First-principles data

Crystal	Symmetry	System	Method	Calculated electronic band gap [eV]	experiment
(11-20)-oriented InGaPAs surface	R3m, #160	8.3 Å slab	HSE06@PBE	1.79	-
(0001)-oriented ordered W<sub>0.75</sub>Mo<sub>0.25</sub> surface	R-3m, #166	5.5 Å slab	GGA-PBEsol	0.00	-
chalcopyrite AgGaSe<sub>2</sub>	-	-	LDA	0.16	band gap 1.83 eV (chalcopyrite, 300 K)
KO4Cl	-	(001) film, about 7 Å thick, with S for the outermost O	LDA	2.18	-
Tl3AsSe2S	Cm	(010) surface, 14.4 Å film	HSE06@PBE	1.61	-
bismuth selenide (Bi<sub>3</sub>Se<sub>4</sub>)	R-3m, #166	-	r²SCAN	0.00	-
PbSnS2	P21/m	sheet, 2 layers	HSE06	1.65	bulk PbSnS2 (Pnma): optical gap 1.05 eV
In<sub>2</sub>Ga<sub>2</sub>AlP<sub>4</sub>As	Cm, #8	-	r²SCAN	1.54	-
tungsten chromium silicide (WCrSi<sub>4</sub>)	C2/m, #12	-	rev-vdW-DF2	0.00	-
(001)-oriented Cr3S4-type Co<sub>3</sub>Se<sub>4</sub> surface	-	15.8 Å slab	HSE06	0.00	-
(11-20)-oriented ordered In<sub>0.5</sub>Al<sub>0.5</sub>N surface	P3m1, #156	5.0 Å slab	HSE06@PBE	1.65	In0.5Al0.5N (alloy, wurtzite, P63mc): optical gap 2.56 eV (film, sputtered on sapphire, degenerate n-type 10^20-10^21 cm-3, Burstein-Moss shifted)
LaCuOSe	P4/nmm	-	GGA-PBEsol	1.44	band gap 2.8 eV (powder, diffuse reflectance absorption edge)